Calculated properties

[PBEsol] rock-salt YS, under 1.5 GPa: a-axis length = 5.432 Å, ρ_calc = 5.012 g/cm³, mean nearest-neighbor separation = 2.716 Å, minimum distance from S to its nearest neighbors = 2.716 Å, largest S–ligand distance in the first coordination shell = 2.716 Å, volumetric change = -1.395 % [measured: YS (Fm-3m) at ambient pressure: a = 5.492 Å; YS (cubic, Fm-3m) at ambient pressure: density = 4.95 g/cm³ (theoretical density)]
[mBJ] InGaAl2O6 (R3): calculated energy gap = 5.11 eV
[PBEsol] NaLiNb2O6 (R3): average volume per atom = 11.3 A^3/atom
[PBE+D3(BJ)] trigonal hafnium telluride HfTe₂ (P3̄m1, trigonal): ΔEf = -0.82 eV atom⁻¹
[PBEsol] tetragonal bismuth iron oxide BiFeO₃ (P4mm, tetragonal) (remark: not the ground state): near-Fermi-level density of states (DOS, window half-width ≈ 0.2 eV) = 0.309 states/eV per atom, near-EF spin polarization = -31.31 %, largest atomic spin magnetic moment = 3.752 Bohr magnetons [measured: BiFeO3 (R3c): ordered moment = 3.9 μB (for Fe, give or take 0.2, including the spin that spreads onto neighbouring oxygen, at 5 K, by inelastic neutron scattering, on a single crystal)]
[MACE-MPA-0 (machine-learned potential)] Sr2RuSnO6 (C2/m): ΔEf = -2.11 eV atom⁻¹
[rev-vdW-DF2] TiSnSe4 (P2/m): average volume per atom = 24.2 A^3/atom
[RPBE] half-Heusler HfNiSi: average volume per atom = 16.5 A^3/atom
[PBEsol] trigonal YbGeP₂ (P3m1, trigonal), under 2 GPa (remark: doubtful): near-Fermi-level density of states (DOS, window half-width ≈ 0.2 eV) = 0.293 states/eV per atom, average vF = 3.120 10⁵ m/s
[r²SCAN+rVV10] TaNb3N4 (Cmmm): calculated energy gap = 0.00 eV
[PBEsol] tetragonal strontium ruthenium tin oxide SrRu₂SnO₆ (P4/mmm, tetragonal), under 8 GPa: average volume per atom = 11.5 A^3/atom
[LDA] orthorhombic Ag₃Cu₂NiSn₂ intermetallic (Pmm2, orthorhombic), (001)-plane biaxial strain: -2.25%, cell clamped out of plane: near-Fermi-level density of states (DOS, window half-width ≈ 0.2 eV) = 0.328 states/eV per atom, E(ε) − E(0) = 15.30 meV per atom, mean in-plane normal stress in the tension-positive convention = -7.519 GPa
[vdW-DF2] cubic SrCaScReO₆ (F4̄3m, cubic) (remark: doubtful: it includes the strain energy of another functional's geometry): ΔEf = -2.97 eV atom⁻¹
[MACE-MPA-0 (machine-learned potential)] tetragonal Cs₂SbNbO₆ (P4/mmm, tetragonal): c44 = 90.45 GPa, ν_VRH = 0.212, longitudinal sound velocity vl (polycrystalline) = 6.134 km/s, transverse sound velocity vt of the polycrystalline aggregate = 3.706 km/s, Debye temperature from elastic constants = 498.9 K
[HSE06] indium selenide InSe, isolated sheet, +2% in-plane biaxial strain: calculated minimum direct energy gap = 1.855 eV
[PBE] rhombohedral LiNbO₃ (R3c, rhombohedral): static dielectric constant ε0 = 36.8 [measured: static permittivity = 28 (single crystal, along polar axis)]